Calculated properties

- Br2 Ni1 (space group R-3m, No. 166): LDA volume 21.3 Å^3/atom; vs experiment: volume = 24.21 Å³/atom (diffraction)
- Sc2InAlO6 (space group Cm): MACE-MPA-0 (machine-learned potential) volume 12.7 Å^3/atom
- Au1 Sb2 Sn2 (space group Aea2, No. 41): PBEsol volume 25.4 Å^3/atom
- ilmenite CdSnO$_{3}$ (space group R-3, No. 148): PET-OMAD-S (machine-learned potential) volume 13.0 Å^3/atom
- ScNbO4 (space group I-4m2): MACE-MPA-0 (machine-learned potential) volume 13.7 Å^3/atom
- CsW2O6 (space group Fd-3m): PET-OMAD-S (machine-learned potential) volume 15.4 Å^3/atom
- Ge2 Ni1 Ru1 (space group P4/mmm, No. 123): PET-OMat-S (machine-learned potential) volume 13.5 Å^3/atom
- C4 Ge3 Si1 (space group P-43m, No. 215): PBE volume 11.8 Å^3/atom
- As1 F2 H8 P1 (space group Cm, No. 8): PBE+D3(BJ) volume 24.1 Å^3/atom
- rutile (TiO$_{2}$): PBEsol volume 10.4 Å^3/atom; vs experiment: volume = 10.38 Å³/atom (diffraction)
- HfTiO4 (space group P21212): MACE-MPA-0 (machine-learned potential) volume 11.5 Å^3/atom
- ferroelectric LiNbO$_{3}$: MACE-MPA-0+D3(BJ) (machine-learned potential) volume 10.8 Å^3/atom; vs experiment: volume = 10.55 Å³/atom (diffraction)